DFT results

- Ag₂Ni₇ (P6̄2m), in the Ni₇Cu₂ lattice: r²SCAN (remark: doubtful) bulk modulus 298 GPa
- C2N2Te3 (Pnma), +1.2% biaxial strain in the (100) plane: rVV10 mean electron effective mass 0.63 m_e
- ZnCuRhHf (I4̄m2): PET-OMat-S (machine-learned potential) formation energy -0.44 eV/atom
- Ag₃Pt₆Rh (P3m1): PBEsol+DMFT largest lasting moment of a d shell in the paramagnet 0.374 μB, largest instantaneous moment of a d shell 1.377 μB, mass enhancement of the quasiparticles 1.108
- In₆AgCuNi₄ (P2/m): PET-OMat-S (machine-learned potential) (remark: without LO-TO splitting) highest zone-center phonon frequency 244 cm-1
- A15 AuTa₃ (Pm3̄n), +1.2% strain applied along the [110] axis: CHGNet 0.3.0 (machine-learned potential) volume 18.1 Å³/atom; vs lab value: unstrained AuTa3 (Pm-3n): volume = 17.78 Å³/atom (diffraction)
- Cu₅NiRh₄ (P3m1), -0.5% isotropic strain within the (0001) plane: HISS density of states within about 0.2 eV of the Fermi level 0.277 states/eV per atom, spin polarisation near the Fermi level -10.82 %, largest spin moment on one atom 1.418 μB
- Ga₂AuAgSe₄ (I4̄): SG4 formation energy -0.32 eV/atom